{"compound": "Ba₂SrPBi", "space_group": "P4/mmm", "method": "LDA", "incompressibility [GPa]": 38}
{"compound": "ilmenite-type MnSnO3", "space_group": "R-3", "system": "+3% biaxial strain in the (0001) plane, other dimensions held", "method": "LDA+U", "highest spin moment of any atom [μ_B]": 4.624}
{"compound": "ordered Mg₀.₅Zn₀.₅S₀.₅Se₀.₅", "space_group": "P3m1", "system": "+1.6% strain along the [0001] axis, no transverse cell relaxation", "method": "PBEsol0", "computed direct gap E_g,dir [eV]": 3.543}
{"compound": "Ni₂AuSn", "space_group": "P4₂/mmc", "method": "PBE", "incompressibility [GPa]": 143}
{"compound": "LaNbO₄ (lanthanum orthoniobate)", "space_group": "P2/c", "method": "PBEsol", "⟨d_NN⟩ (La site, 8-fold coordination) [angstrom]": 2.483}
{"compound": "Cd₂HgF₆", "space_group": "Immm", "method": "rSCAN", "computed electronic band gap [eV]": 2.66}
{"compound": "Y₃SbTe₆", "system": "isolated sheet", "method": "PBEsol", "remark": "doubtful", "E_vac − E_VBM [eV]": 5.93}
{"compound": "ordered Ge₀.₁₂₅Si₀.₈₇₅C", "space_group": "P3m1", "method": "PBEsol", "direction-averaged hole mass m_h (harmonic mean) [m_e]": 0.629}
{"compound": "Mn6RuPd", "space_group": "P-6m2", "method": "MACE-MPA-0 (machine-learned potential)", "minimum optical phonon frequency ω_min at the Γ point (imaginary modes negative) [1/cm]": 87.63}
{"compound": "GaSe (gallium monoselenide)", "system": "isolated sheet", "method": "r²SCAN", "E_vac − E_VBM [eV]": 6.07}
{"compound": "Li₂SbNbO₆", "space_group": "R-3", "method": "PW91", "direction-averaged hole mass m_h (harmonic mean) [m_e]": 2.232}
{"compound": "LiInBr4", "space_group": "Cmmm", "method": "r²SCAN", "remark": "doubtful: it includes the strain energy of another functional's geometry", "formation energy from the elements [eV atom⁻¹]": -1.35}
{"compound": "ordered Ta₀.₅Nb₀.₅O₂", "space_group": "P-42₁m", "method": "PET-OMat-S (machine-learned potential)", "elastic constant C44 [GPa]": 64.25, "VRH Poisson's ratio": 0.351, "polycrystalline longitudinal sound velocity [km/s]": 6.529, "S-wave velocity of the polycrystalline material [km/s]": 3.125, "Debye characteristic temperature from elastic data [K]": 455.5}
{"compound": "Ga4AsSb3", "space_group": "P-4m2", "method": "PBE", "cell volume per atom [Å3/atom]": 28.5}
{"compound": "TaIrO₄", "space_group": "P2₁/c", "system": "constrained to the TaNbO₄ lattice", "method": "RPBE", "computed direct gap E_g,dir [eV]": 0.581}
{"compound": "L1₀-ordered AuAg", "system": "[100] axis strained uniaxially by +1.5%", "method": "EAM (force field)", "strain energy per atom [meV/atom]": 1.206, "longitudinal stress in uniaxial tension (+) or compression (−) [GPa]": 1.478}
{"compound": "rh-indium sesquioxide", "system": "(0001)-plane biaxial strain: +1.5%", "method": "PBE0@PBE", "computed electronic band gap [eV]": 3.19, "observed": "unstrained In2O3 (rhombohedral (corundum-type), from the matched diffraction card and hexagonal indexing, R-3c): optical gap 3.08 eV (powder, UV-visible absorption)"}
{"compound": "RuNiSi₄", "space_group": "R-3m", "system": "6 GPa", "method": "AM05", "computed electronic band gap [eV]": 0.00}
{"compound": "CoPdCu", "space_group": "P-3m1", "method": "PBEsol", "magnetization M [μB per atom]": 0.63}
{"compound": "Ba₂Mn₂O₅", "space_group": "Ima2", "method": "r²SCAN", "magnetization M [μB per atom]": 0.89}
{"compound": "MnRuPtNi₉", "space_group": "P4mm", "method": "PBEsol", "cell volume per atom [Å3/atom]": 11.2}
{"compound": "TiNbAl₄", "space_group": "F222", "method": "PBE", "ρ_calc [g/cc]": 4.100, "⟨d_NN⟩ [angstrom]": 2.752, "lattice constant a [angstrom]": 5.179, "unit cell dimension b [angstrom]": 8.351, "unit-cell edge length c [angstrom]": 9.316, "⟨d_NN⟩ (Nb site, 10-fold coordination) [angstrom]": 2.833}
{"compound": "ordered Hf₀.₅Zr₀.₅Si₀.₇₅Ge₀.₂₅", "space_group": "Pm", "system": "(001)-plane biaxial strain: -2.4%", "method": "PBEsol", "cell volume per atom [Å3/atom]": 16.8}
{"compound": "Mo₆C₅", "space_group": "C2/m", "method": "SCAN", "remark": "doubtful: it includes the strain energy of another functional's geometry", "formation energy from the elements [eV atom⁻¹]": 0.06}